First-principles data

We ran WC on the tantalum molybdenum nitride TaMoN₂ in P6̄m2 and found that its density of states N(E) averaged over approximately EF ± 0.2 eV is 0.462 states/eV per atom and its mean Fermi speed is 4.723 10⁵ m/s. We ran GGA-PBEsol on GeNiSiZr in Pm and found that its atomic volume is 15.4 Å3/atom. We ran GGA-PBEsol on Hf4ZrO10 in C2/m and found that its E_f is -3.60 eV/atom. When the manganese aluminum silicide Mn₃AlSi in Pm3̄m (under 10 GPa) is calculated with GGA-PBE, the atomic volume is 14.8 Å3/atom. We ran GGA-PBEsol on cobalt(II) selenide in P6₃/mmc (under 4 GPa) and found that its lowest q = 0 optical phonon frequency ν_opt (minus sign if imaginary) is 109.4 1/cm. When α-stannous oxide (under biaxial strain of +3% in the (001) plane) is calculated with PBE+D3(BJ) (remark: doubtful), the unit-cell parameter c is 4.640 Å and the out-of-plane strain ε⊥ for the (001) orientation is -2.274 %. Experiment gives unstrained SnO (black, litharge type, P4/nmm) a = 3.803, c = 4.838 Å. We ran PET-OMAD-S+D3(BJ) (machine-learned potential) on the hafnium platinum silicide HfPtSi in F4̄3m (ε_[001] = +3%, uniaxial) and found that its atomic volume is 18.0 Å3/atom. In the lab, unstrained HfPtSi (Pnma) shows a volume of 15.91 Å³/atom (diffraction). We ran HSE06@PBE on SnGe2SiO8 in Cmmm (-1.5% uniaxial strain along [100]) and found that its calculated direct band gap is 3.763 eV. When Nb₇Co₆ intermetallic in R3̄m (under biaxial strain of +2% in the (0001) plane) is calculated with GGA-PBEsol, the out-of-plane strain ε⊥ for the (0001) orientation is -1.560 %. We ran GGA-PBE on CoNiSi4 in P4/mmm and found that its E_f is -0.45 eV/atom. We ran PET-OMAD-S+D3(BJ) (machine-learned potential) on ordered InSe₀.₂₅S₀.₇₅ in P1 (remark: without LO-TO splitting) and found that its highest Γ-point phonon frequency is 294 1/cm. We ran r²SCAN on fluorite calcium fluoride and found that its hole effective mass (harmonic mean over directions) is 2.017 m₀. When the iridium platinum palladium silicide Ir₂PtPdSi₄ in Pm (under biaxial strain of -3.6% in the (001) plane) is calculated with r²SCAN, the calculated band gap is 0.00 eV. When Tl2As2TiS6 in P-3 is calculated with GGA-PBE, the bulk modulus B is 27 GPa. We ran GGA-PBE on GeSiO4 in P21 (-3.6% biaxial strain in the (100) plane) and found that its unit cell dimension a is 5.099 Å, its b-axis lattice constant is 4.916 Å, its unit-cell parameter c is 6.878 Å and its calculated density is 3.173 g/cc. When ZrNbPt₂ intermetallic in Amm2 is calculated with r²SCAN, the calculated density is 13.56 g/cc, the mean nearest-neighbour distance is 2.737 Å, the unit cell dimension a is 4.666 Å, the b-axis lattice constant is 2.893 Å, the unit-cell parameter c is 10.42 Å and the average Pt-site bond length (9 nearest neighbors) is 2.833 Å. When CuPt-ordered Ga2PAs in R3m is calculated with SevenNet-l3i5 (machine-learned potential), the lowest q = 0 optical phonon frequency ν_opt (minus sign if imaginary) is 74.04 1/cm. When the cobalt zinc oxide CoZnO₂ in P3m1 (under biaxial strain of -2% in the (0001) plane) is calculated with LDA (remark: not the ground state), the mean Fermi speed is 1.505 10⁵ m/s, the spin polarisation of the electronic states near the Fermi level is -40.52 %, the largest atomic spin magnetic moment is 2.125 Bohr magnetons, the total energy per atom referenced to zero strain is 6.285 meV per atom and the mean in-plane normal stress in the tension-positive convention is -4.430 GPa. We ran LDA on CHfN₂Zr₂ in C2 (C2 ordering, 50% unlike pairs) (remark: doubtful: it includes the strain energy of another functional's geometry) and found that its configurational energy (Imm2 ordering taken as zero) is -2.644 meV per atom. We ran r²SCAN+D4 on beta-AgMgSb in P4/nmm and found that its atomic volume is 22.1 Å3/atom. As measured, AgMgSb (I-4c2) has a volume of 22.27 Å³/atom (diffraction). When Ni₃AgAl₄ intermetallic in Cmmm (under biaxial strain of +0.75% in the (001) plane) is calculated with CHGNet 0.3.0 (machine-learned potential), the total energy per atom referenced to zero strain is 0.518 meV per atom and the mean in-plane normal stress in the tension-positive convention is 0.733 GPa. When the hafnium vanadium oxide Hf₃VO₈ in Pmm2 is calculated with WC, the net magnetization is 0.08 μB per atom. When Fe₂Co₂PtNi intermetallic in P4mm is calculated with EAM (force field), the lowest q = 0 optical phonon frequency ν_opt (minus sign if imaginary) is 108.3 1/cm. When Al₂B₃N₄P in Imm2 (shear strain of +3.38% between the [001] and [100] directions) is calculated with revTPSS, the effective mass of electrons is 0.50 m₀. When B2 LiMg in Pm3̄m is calculated with WC, the atomic volume is 20.1 Å3/atom. When the ruthenium cobalt silicide RuCo₂Si₆ in P3̄m1 (under biaxial strain of +2% in the (112̄0) plane) is calculated with LDA, the atomic volume is 13.2 Å3/atom. When ordered Sn₀.₅Ge₀.₅S₀.₅Se₀.₅ in Pmc2₁ (ε_[001] = +1%, uniaxial) is calculated with LDA, the total energy per atom referenced to zero strain is 0.486 meV per atom and the σ (uniaxial, tension positive) is 0.674 GPa. When CSi₃ in P3m1 (under 6 GPa) is calculated with r²SCAN, the density of states N(E) averaged over approximately EF ± 0.4 eV is 0.265 states/eV per atom. We ran GGA-PBEsol on rubidium hexafluoroantimonate in R3̄ (under biaxial strain of -1.2% in the (101̄0) plane) and found that its atomic volume is 16.2 Å3/atom. We ran LDA on Fe2Co3Cu3 in P4mm (+3.6% biaxial strain in the (001) plane, other dimensions held) and found that its density of states N(E) averaged over approximately EF ± 0.2 eV is 0.866 states/eV per atom, its spin polarisation of the electronic states near the Fermi level is -60.33 % and its largest atomic spin magnetic moment is 2.835 Bohr magnetons. We ran r²SCAN on WGeSi in C2/m (+1.2% biaxial strain in the (010) plane) and found that its d_max from Ge to its first coordination shell is 2.823 Å and its out-of-plane strain ε⊥ for the (010) orientation is -0.599 %. When SrCaTi2O6 in Cmmm (+2% biaxial strain in the (001) plane) is calculated with rigid-ion Morse (force field), the total energy per atom referenced to zero strain is 7.134 meV per atom and the mean in-plane normal stress in the tension-positive convention is 4.792 GPa.